| crystal | space group | system | theory | remark | result | measured |
|---|---|---|---|---|---|---|
| Li2AlGa2As | P3m1 | +3% biaxial strain in the (10-10) plane, other dimensions held | PBEsol | - | density of states within about 0.2 eV of the Fermi energy 0.215 states/eV per atom; avg. in-plane stress (+ = tension) 3.163 GPa | - |
| orthorhombic MnP | Pnma | +1.5% uniaxial strain along [010] | PBE | - | density of states within about 0.2 eV of the Fermi energy 0.507 states/eV per atom; spin polarisation of the electronic states near the Fermi level -51.25 %; maximum spin magnetic moment on a single atom 1.526 μB; strain-induced change in total energy 1.239 meV atom⁻¹; longitudinal stress in uniaxial tension (+) or compression (−) 2.557 GPa | unstrained MnP (Pnma): ordered moment 1.29 μB (for Mn, roughly, in the ferromagnetic phase) |
| tetragonal MoNRu | I-4m2, tetragonal | at a pressure of 8 GPa | r2SCAN | - | density of states within about 0.2 eV of the Fermi energy 0.775 states/eV per atom | - |
| S2Se2VW | - | nanosheet, lattice parameters set to NbWS2Se2 values | LDA | - | density of states within about 0.2 eV of the Fermi energy 0.536 states/eV per atom | - |
| BaPt5 | P6/mmm | -0.5% biaxial strain in the (11-20) plane | PBEsol | - | density of states within about 0.2 eV of the Fermi energy 0.606 states/eV per atom; strain-induced change in total energy 0.807 meV atom⁻¹; avg. in-plane stress (+ = tension) -1.486 GPa | - |
| cubic BiI | Fm-3m, cubic | - | PBE+D3(BJ) | - | density of states within about 0.2 eV of the Fermi energy 0.835 states/eV per atom; average vF 10.32 10⁵ m/s; relative total energy (C2/m phase taken as zero) 533.0 meV atom⁻¹ | - |
| orthorhombic Si4TaTi | F222, orthorhombic | (010) in-plane biaxial strain of +2% | MS2 | - | density of states within about 0.2 eV of the Fermi energy 0.265 states/eV per atom | - |
| trigonal GeTaW | P3m1, trigonal | - | PW91 | - | density of states within about 0.2 eV of the Fermi energy 0.568 states/eV per atom; average vF 4.550 10⁵ m/s | - |
| TiMoCoAl | Pmmm | -3% biaxial strain in the (010) plane | r2SCAN+rVV10 | - | density of states within about 0.2 eV of the Fermi energy 1.011 states/eV per atom; average vF 3.087 10⁵ m/s; strain-induced change in total energy 26.47 meV atom⁻¹; avg. in-plane stress (+ = tension) -10.36 GPa | - |
| tetragonal Ag3Au3Sn2 | P4mm, tetragonal | at a pressure of 10 GPa | PBE | - | density of states within about 0.2 eV of the Fermi energy 0.278 states/eV per atom | - |
| CaCu5-type Co5La | - | - | PBEsol | - | density of states within about 0.2 eV of the Fermi energy 1.587 states/eV per atom; spin polarisation of the electronic states near the Fermi level -79.01 %; maximum spin magnetic moment on a single atom 1.439 μB | ordered moment 1.76 μB (for Co, 293 K, time-of-flight neutron powder diffraction) |
| monoclinic Bi2FeO6Ru | C2/m, monoclinic | at a pressure of 3 GPa | r2SCAN | - | density of states within about 0.2 eV of the Fermi energy 0.306 states/eV per atom; spin polarisation of the electronic states near the Fermi level -85.66 %; maximum spin magnetic moment on a single atom 3.994 μB | - |
| tetragonal MgO4SrV | I4mm, tetragonal | at a pressure of 15 GPa | PBEsol | - | density of states within about 0.2 eV of the Fermi energy 0.300 states/eV per atom; spin polarisation of the electronic states near the Fermi level 81.29 %; maximum spin magnetic moment on a single atom 0.702 μB | - |
| trigonal C2SiV | P3m1, trigonal | - | r2SCAN | - | density of states within about 0.2 eV of the Fermi energy 0.372 states/eV per atom; arithmetic mean of the Voigt and Reuss shear moduli 106.5 GPa; isotropic Young's modulus in the Voigt–Reuss–Hill (VRH) scheme 274.9 GPa; elastic stiffness constant C11 402.3 GPa; elastic stiffness constant C12 124.0 GPa; elastic stiffness constant C13 129.2 GPa | - |
| trigonal ordered Sn0.125Ge0.625Si0.25 | P3m1, trigonal | uniaxial strain ε = -1% along [0001] | r2SCAN+D3(BJ) | - | density of states within about 0.2 eV of the Fermi energy 0.054 states/eV per atom; strain-induced change in total energy 1.200 meV atom⁻¹; longitudinal stress in uniaxial tension (+) or compression (−) -1.664 GPa | - |
| orthorhombic ordered TiSi0.5Ge0.5 | Pmmm, orthorhombic | - | LAK | - | density of states within about 0.2 eV of the Fermi energy 0.527 states/eV per atom | - |
| Zr4CN3 | Pm-3m | +2.4% biaxial strain in the (001) plane, other dimensions held | PBE | - | density of states within about 0.2 eV of the Fermi energy 0.304 states/eV per atom | - |
| orthorhombic Ge6PbSi | Amm2, orthorhombic | uniaxial strain ε = +0.8% along [010] | SCAN | doubtful: the k-mesh, or the interpolation on it, may be too coarse | density of states within about 0.2 eV of the Fermi energy 0.074 states/eV per atom | - |
| tetragonal rutile O2V | - | (001) in-plane biaxial strain of -0.5% | PBE | doubtful | density of states within about 0.2 eV of the Fermi energy 0.897 states/eV per atom | - |
| Cu2CoSiS4 | I-42m | - | PBE | not the ground state | density of states within about 0.2 eV of the Fermi energy 0.302 states/eV per atom; spin polarisation of the electronic states near the Fermi level -66.54 %; maximum spin magnetic moment on a single atom 2.122 μB | - |
| Heusler AlFe2V | - | - | LDA | - | density of states within about 0.2 eV of the Fermi energy 0.112 states/eV per atom | - |
| MoTaTe4 | - | nanosheet | PBE+SOC | - | density of states within about 0.2 eV of the Fermi energy 0.681 states/eV per atom | - |
| hexagonal AuZn | P6_3/mmc, hexagonal | lattice parameters set to AuSn values | PBE | - | density of states within about 0.2 eV of the Fermi energy 0.249 states/eV per atom | - |
| hexagonal HfN2Ta | P-6m2, hexagonal | at a pressure of 8 GPa | PBEsol | - | density of states within about 0.2 eV of the Fermi energy 0.311 states/eV per atom; average vF 5.089 10⁵ m/s | - |
| trigonal Ag2AlCo2Sb | P3m1, trigonal | lattice parameters set to Co2Ag2AlAs values | PBE | - | density of states within about 0.2 eV of the Fermi energy 0.714 states/eV per atom | - |
| orthorhombic Ta5W3 | Cmm2, orthorhombic | - | LDA | - | density of states within about 0.2 eV of the Fermi energy 0.877 states/eV per atom | - |
| rhombohedral AlMoN2 | R-3m, rhombohedral | - | PBE | - | density of states within about 0.2 eV of the Fermi energy 0.289 states/eV per atom; average vF 6.167 10⁵ m/s | - |
| orthorhombic AuBiH4 | Cmmm, orthorhombic | at a pressure of 4.5 GPa | LDA | doubtful: the k-mesh, or the interpolation on it, may be too coarse | density of states within about 0.2 eV of the Fermi energy 0.205 states/eV per atom | - |
| trigonal S6Sn2V | P-3m1, trigonal | (0001) in-plane biaxial strain of +1% | LDA | - | density of states within about 0.2 eV of the Fermi energy 0.349 states/eV per atom; spin polarisation of the electronic states near the Fermi level 82.23 %; maximum spin magnetic moment on a single atom 1.452 μB | - |
| rhombohedral AgInO2 | R-3m, rhombohedral | at a pressure of 20 GPa | WC | doubtful | density of states within about 0.2 eV of the Fermi energy 0.093 states/eV per atom | - |
| monoclinic ordered Nb0.4Ta0.6C | C2/m, monoclinic | - | r2SCAN | - | density of states within about 0.2 eV of the Fermi energy 0.332 states/eV per atom | - |
| AlB2-type B2Lu | - | (0001) plane strained biaxially by -1.5%, remaining dimensions unchanged | PBEsol | - | density of states within about 0.2 eV of the Fermi energy 0.294 states/eV per atom; average vF 6.906 10⁵ m/s; strain-induced change in total energy 8.234 meV atom⁻¹; avg. in-plane stress (+ = tension) -7.981 GPa | - |